At the DFT-HSE06 level, Se_Br (next to 3 Pb) in a sheet of Pb2CaBr6 (1 of 18 replaced) shows an ionization potential of 7.28 eV.
At the DFT-PBEsol level, a (100)-oriented film of In2Sr2O5 (~14 Å thick, indexed on the ordered crystal's axes) shows an ionization potential of 4.11 eV.
According to HSE06+D3, a sheet of Zr3S2Se3Te (Cm) (1 layer) has an ionization potential of 5.60 eV.
At the DFT-r2SCAN level, a (001) film of CaPtH4 (about 10 Å thick (on the ordered crystal's own axes), with F for the outermost H) shows an ionization potential of 4.98 eV.
According to PBEsol+D3(BJ), the (010) surface of Ga2PSb (Cm) (8.2 Å film) has an ionization potential of 4.87 eV.
According to DFT-HSE06, the AlLiO2(110) surface (I41/amd, no. 141) (8.2-Å-thick slab) has an ionization potential of 6.89 eV.
At the DFT-r2SCAN level, the IrCaO4(010) surface (P21/c, no. 14) (7.7-Å-thick slab) shows an ionization potential of 5.21 eV.
At the HISS level, a (110)-oriented film of Ti2La2O7 (ca. 12 Å thick, in the ordered crystal's own setting, outermost O sites occupied by Se) shows an ionization potential of 7.21 eV.
According to vdW-DF3-opt2, the AlGa2As3(100) surface (C2, no. 5) (18.0-Å-thick slab) has an ionization potential of 5.18 eV.
According to HSE12s, the (100) surface of MnAg3S4 (I-42m) (5.6 Å film) (remark: doubtful: this k-mesh is coarse for a metal) has an ionization potential of 5.97 eV.
At the HSEsol level, a sheet of AlAsSiS (P3m1) (1 layer) (remark: doubtful) shows an ionization potential of 6.26 eV.
At the r²SCAN+D3(BJ) level, a 2D sheet of CdCa2I6 (C2/m, no. 12) (3L) shows an ionization potential of 6.90 eV.
At the rev-vdW-DF2 level, a sheet of Mo4Se7S (R3m) (2 layers) (remark: doubtful) shows an ionization potential of 5.34 eV.
At the WC level, the (101) surface of Zn2GeTe4 (I-42m) (21.3 Å film) shows an ionization potential of 5.07 eV.
At the DFT-HSE06 level, the Ta3O7F(010) surface (Cmmm, no. 65) (5.3-Å-thick slab) shows an ionization potential of 6.88 eV.
According to DFT-r2SCAN, the Zn3BeSe4(11-20) surface (R3m, no. 160) (7.8-Å-thick slab) has an ionization potential of 6.07 eV.
At the PBEsol+D3 level, the ZnMgS2(11-20) surface (P3m1, no. 156) (7.8-Å-thick slab) shows an ionization potential of 6.30 eV.
According to HSE12, a (11-20)-oriented film of Cu2MgSe2 (ca. 8 Å thick, in the ordered crystal's own setting, outermost Se sites occupied by Te) has an ionization potential of 5.09 eV.
According to r²SCAN+rVV10, the GeO2(010) surface (Pna21, no. 33) (10.8-Å-thick slab) has an ionization potential of 8.14 eV.
According to HSE06+D3, a 2D sheet of GaTeSiAs (P3m1, no. 156) (4L) (remark: doubtful) has an ionization potential of 5.67 eV.
At the DFT (LDA) level, the LiI(110) surface (Fm-3m, no. 225) (8.4-Å-thick slab) shows an ionization potential of 6.17 eV. Experimentally, LiI (Fm-3m) has an ionisation energy of 7.3 eV (photoemission threshold).
At the TASK level, P substituting for S (next to 1 Hf and 2 Sn) in a sheet of HfSnS4 (12.5% P) (remark: doubtful) shows an ionization potential of 6.70 eV.
At the DFT-PBEsol level, the Zn3Se2Te(10-10) surface (P63mc, no. 186) (10.6-Å-thick slab) shows an ionization potential of 5.15 eV.
At the HSE06+D3 level, a 2D sheet of BiSBr (P21/m, no. 11) (5L) shows an ionization potential of 6.92 eV.
According to r²SCAN+D3(BJ)-ATM, the Sr2SiO4(010) surface (Fddd, no. 70) (10.2-Å-thick slab) has an ionization potential of 4.99 eV.
According to DFT-HSE06, the (110) surface of PbZrF6 (Cmme) (15.6 Å film) has an ionization potential of 9.46 eV.
According to optB88-vdW, the (111) face of ceria (CeO2) (Fm-3m, no. 225) (15.6-Å-thick slab) has an ionization potential of 6.45 eV. Experimentally, CeO2 (Fm-3m) has an ionisation energy of 7.55 eV (film, (111) face, photoelectron spectroscopy).
According to DFT-r2SCAN, the MgSO4(100) surface (I-4, no. 82) (5.2-Å-thick slab) has an ionization potential of 8.60 eV.
At the r²SCAN+D3(BJ)-ATM level, a 2D sheet of GeBiTe3 (P-31m, no. 162) (thickness 1 layer) shows an ionization potential of 5.46 eV.
According to r²SCAN+D3(BJ), v_Te (q = 0) (site 1 of 2) in a sheet of AlCuTe2 (simulation box of 36 atoms) has an ionization potential of 4.79 eV.
According to DFT-HSE06, the (110) surface of KVCl6 (F-43m) (6.8 Å film) has an ionization potential of 8.02 eV.
At the HISS level, the Na6AsBi(11-20) surface (P-6m2, no. 187) (10.5-Å-thick slab) shows an ionization potential of 3.59 eV.